Calculated properties

Within r2SCAN, PdPtNi₄B₂ in Amm2 (+0.8% biaxial strain parallel to (001)) is found to have a longest distance from Ni to its first shell of neighbours of 2.050 Å and a strain normal to the (001) plane of -0.931 %. Ca₂AsN₃ in Cmc2₁ was studied in r2SCAN, where its hole mass (harmonic mean over directions) equals 2.619 m_e. W₂CoPtNi₂ in P4mm was studied in PET-OMat-S (machine-learned potential), where its volume equals 13.3 Å³/atom. Within PET-MAD-S 1.6 (machine-learned potential), InBi in P4/nmm (+0.8% biaxial strain parallel to (110)) (remark: doubtful: it relaxed to a cell whose proportions differ from the given one's by over 8%) is found to have a volume of 32.0 Å³/atom. As measured, unstrained InBi (P4/nmm) has a volume of 29.88 Å³/atom (diffraction). Within HSE06, Y₄S₃O₄ in Amm2 (at 3 gigapascals) is found to have a computed band gap of 3.26 eV. CaMg6La in P-6m2 was studied in PBEsol (remark: without LO-TO splitting), where its highest zone-center phonon equals 225 cm-1. PdAgGa₂ in P4/mmm was studied in mBEEF, where its volume equals 15.4 Å³/atom. V₂Mo₅ in C2/m was studied in r2SCAN, where its elastic Debye temperature equals 461.1 K.